C6H6O4 (P21/m): theory against experiment

Volume: calculated: r2SCAN+rVV10 8.87 Å³/atom | experiment: 9.47 Å³/atom (293 K, diffraction)